Computed values

tetragonal AlZnBS₄ (space group I4̄, #82) | r2SCAN | volume 18.7 Å³ per atom
orthorhombic SnSc₂Te₄ (space group Pnma, #62) | r2SCAN+rVV10 | volume 30.1 Å³ per atom
tetragonal Zn₅Cu₂Ru (space group I4/mmm, #139) | r2SCAN | volume 12.9 Å³ per atom
LiNbO3-type manganese metastannate | r2SCAN+U+rVV10 | volume 11.7 Å³ per atom [measured: MnSnO3 (R-3): volume = 12.02 Å³/atom (diffraction)]
orthorhombic AlTa₃C (space group Cmcm, #63) | r2SCAN | volume 14.8 Å³ per atom
NaCl-type thorium monoantimonide | r2SCAN | volume 32.4 Å³ per atom [measured: volume = 31.52 Å³/atom (diffraction)]
orthorhombic Ta₃GeN (space group Cmcm, #63) | r2SCAN | volume 14.3 Å³ per atom
trigonal Pt₂Ir (space group P3̄m1, #164) | r2SCAN | volume 14.9 Å³ per atom
trigonal BiSbTe (space group P3m1, #156) | r2SCAN+rVV10 | volume 33.4 Å³ per atom
1T-niobium(IV) telluride | rev-vdW-DF2 | volume 26.5 Å³ per atom [measured: NbTe2 (C2/m): volume = 26.20 Å³/atom (diffraction)]
monoclinic SrSb₂ (space group P2₁/m, #11) | r2SCAN+rVV10 | volume 31.9 Å³ per atom
monoclinic GeMo₇S₁₆ (space group Cm, #8) | r2SCAN+D4 | volume 18.4 Å³ per atom
monoclinic In₄CdSb₄S (space group Cm, #8) | r2SCAN+rVV10 | volume 32.6 Å³ per atom
GaAlAsP (space group I212121) | r2SCAN | volume 21.6 Å³ per atom
ZrTi4N6 (space group C2/m) | r2SCAN | volume 10.6 Å³ per atom
cubic RhNb₃ (space group Pm3̄n, #223) | r2SCAN | volume 17.1 Å³ per atom [measured: volume = 16.73 Å³/atom (diffraction)]
cubic perovskite SrTaO3 (space group Pm-3m) | r2SCAN+rVV10 | volume 13.0 Å³ per atom
orthorhombic BeAgZr (space group Cmcm, #63) | r2SCAN | volume 16.1 Å³ per atom
monoclinic Cu₂YTe₃ (space group C2/m, #12) | r2SCAN+rVV10 | volume 26.8 Å³ per atom
Ta4SeS (space group P4mm) | r2SCAN+D4 | volume 18.1 Å³ per atom
Sr23SnNb4O32 (space group Cm), no spin | r2SCAN | volume 17.5 Å³ per atom
orthorhombic ZnGeN2 (space group Pna21), no spin | r2SCAN | volume 11.3 Å³ per atom [measured: ZnGeN2 (Pna21): volume = 11.40 Å³/atom (diffraction)]
monoclinic scandium dioxide (space group C2/m, #12) | r2SCAN+rVV10 | volume 10.4 Å³ per atom
trigonal thallium pyrovanadate (space group P3̄m1, #164) | r2SCAN | volume 18.3 Å³ per atom [measured: volume = 18.17 Å³/atom (293 K, diffraction)]